Simulation summary

Within r2SCAN+SOC, Pd7SeTe8 (Cm) (far pair) (remark: doubtful: it includes the strain energy of another functional's geometry) is found to have an E(pair) − E(isolated defects) of 0.018 eV.
trigonal Rb2KNb3O9 (P3m1) was studied in MVS, where its average electron effective mass equals 1.22 mₑ.
Within r2SCAN+D3(BJ), Cl_Se in rhombohedral Ga2SeS (R3m) (substitution level 1/7) is found to have a ΔE_sub of 1.16 eV.
Pb_Ca (12-fold site) in orthorhombic Ca2AsH (Cmcm) (substitution level 1/16) was studied in r²SCAN, where its ΔE_sub equals 2.82 eV.
Ti_Hf in rhombohedral VHf2TaC4 (R-3m) (substitution level 1/8) was studied in MS-PBEl (remark: doubtful: it includes the strain energy of another functional's geometry), where its ΔE_sub equals 0.16 eV.
The (0001) surface plane of hexagonal Mo3InS3 (P63/m) (film thickness 11.1 Å) was studied in SCAN+rVV10, where its computed band gap equals 0.00 eV.
Within HSE06, the (100) surface plane of orthorhombic VNi3 (Pmmn) (film thickness 4.0 Å) (remark: doubtful: it includes the strain energy of another functional's geometry) is found to have a surface energy per unit area of 2.34 J/m^2.
Within PBEsol, the (11-20) surface plane of hexagonal Pt2Zn4AlSi (P-6m2) (film thickness 8.4 Å) is found to have a surface energy per unit area of 1.34 J/m^2.
Within HSE06, Al substituting for Ge (4-fold site) in Sr2MgRh4Ge3 (C222) (1 in 9) is found to have a D(E) averaged from about 0.4 eV below to about 0.4 eV above EF of 0.309 states/eV per atom.
The (001) surface plane of monoclinic Pd4Au3In2 (C2/m) (film thickness 8.3 Å) was studied in MVS, where its electron work function equals 4.50 eV.
Within PBEsol, zinc blende cadmium telluride (F-43m) is found to have an atomic volume of 33.8 Å³/atom. Experiment gives it a volume of 34.01 Å³/atom (diffraction).
Within r²SCAN, the (10-10) surface of CsNiI3 (P63/mmc) (13.7 Å film) (remark: not the ground state) is found to have an ionization energy of 4.94 eV.
Within r²SCAN, neutral V_Si (next to 3 Ir and 1 Si) in cubic Ir3Si7 (Im-3m) (40-atom host supercell, Ir-rich regime) is found to have an E_f of 1.37 eV.
Within mTASK, orthorhombic In6P4SbAs (C222) is found to have a hole conductivity effective mass (directional harmonic mean) of 0.161 mₑ.
BaCoSO (P21/m) was studied in PBEsol, where its largest atomic spin magnetic moment equals 1.727 μ_B. When BaCoSO (orthorhombic, BaZnSO type, Cmcm) is measured, the ordered moment is 3.017 μB (single crystal, for Co, 100 K, neutron Laue diffraction refinement).
The (110) surface plane of tetragonal MnAgZn (P4/nmm) (film thickness 3.9 Å) was studied in optPBE-vdW, where its D(E) averaged from about 0.2 eV below to about 0.2 eV above EF equals 0.869 states/eV per atom.
YScCS (P63mc) was studied in PET-OMat-S (machine-learned potential), where its Hill-averaged shear modulus GH equals 77.60 GPa, its Young's modulus E in the Hill approximation equals 188.8 GPa, its second-order elastic constant C11 equals 210.8 GPa, its second-order elastic constant C12 equals 63.52 GPa, its second-order elastic constant C13 equals 53.00 GPa and its second-order elastic constant C33 equals 237.9 GPa.
Within HSE06, the (010) surface plane of monoclinic Ba3NF3 (P21/m) (film thickness 8.0 Å) is found to have a CBM depth below vacuum of 1.01 eV.
Within SOGGA, monoclinic LuScGe2 (Pm) is found to have a D(E) averaged from about 0.4 eV below to about 0.4 eV above EF of 0.472 states/eV per atom and a mixing energy relative to ScGe and LuGe in the Cmcm structure of 8.636 meV/atom.
The (010) surface plane of triclinic Ag4Al5 (P-1) (film thickness 8.5 Å) was studied in HSEsol, where its computed band gap equals 0.00 eV.
Within HSE06, the (110) surface plane of tetragonal Mn2FeAl3 (P4/mmm) (film thickness 8.0 Å) is found to have a D(E) averaged from about 0.2 eV below to about 0.2 eV above EF of 0.264 states/eV per atom, a spin polarisation in the vicinity of the Fermi level of 5.21 % and a largest atomic spin magnetic moment of 3.863 μ_B.
The (0001) surface plane of alpha-quartz silica (film thickness 5.5 Å) was studied in PBEsol, where its computed minimum direct band gap equals 3.582 eV. Experimentally, bulk SiO2 (P42/mnm) has an optical gap of 8.75 eV (single crystal, 290 K, optical absorption threshold).
Neutral V_Pb (next to 6 Te) in monoclinic Pb4CdSTe4 (C2/m) (30-atom supercell, elemental reference states) was studied in PBEsol, where its E_f equals 1.83 eV.
Within r2SCAN+rVV10, Bi_Fe in double perovskite Ba2FeWO6 (Fm-3m) (substitution level 1/4) (remark: doubtful: the run may have ended in a false, metastable or unconverged electronic or spin state) is found to have a D(E) averaged from about 0.4 eV below to about 0.4 eV above EF of 0.147 states/eV per atom and a spin polarisation in the vicinity of the Fermi level of -98.54 %.